Calculated properties

compound	symmetry	system	functional	theoretical VBM–CBM gap [eV]	measured
tetragonal RbTlS$_2$	I4/mcm	-	r2SCAN+rVV10	1.78	-
Li3MgOsO5	C2/c	-	r²SCAN	1.36	-
tetragonal InAl$_4$As$_5$	I$\bar{4}$	-	HSE	2.15	-
trigonal Na$_2$TeI$_6$	P$\bar{3}$1m	-	HSE	2.46	-
CsTlHfO3	P21/m	-	HSE	3.28	-
cubic LuWOs$_2$	Pm$\bar{3}$m	-	r²SCAN	0.00	-
Cs2Mg(TeO3)2	R-3m	-	HSE	5.06	-
chalcopyrite Ga$_2$AsP	-	start: r²SCAN	GW (G0W0 from r2SCAN)	2.14	Ga2AsP (alloy, F-43m): band gap 2.0 eV (300 K)
orthorhombic SrTa$_2$O$_6$	Aea2	-	GGA-PBE	4.28	SrTa2O6 (Pnma): band gap 4.4 eV (powder, diffuse-reflection absorption spectroscopy)
tetragonal CaFe$_2$B$_2$	I4/mmm	-	GGA-PBE	0.00	-
orthorhombic RuSeS	Pmn2$_1$	-	HSE	1.52	-
orthorhombic CsH	Cmcm	-	HSE	3.46	CsH (Fm-3m): band gap 4.4 eV (at zero pressure)
orthorhombic Na$_2$AuP	Cmcm	-	HSE	0.73	-
Sr2LuNbO6	P21/c	-	GW (G0W0 from r2SCAN)	5.30	-
orthorhombic CmBO$_3$	Cmc2$_1$	-	HSE	4.26	-
orthorhombic Ba$_3$UN$_4$	Fmm2	-	HSE	1.80	-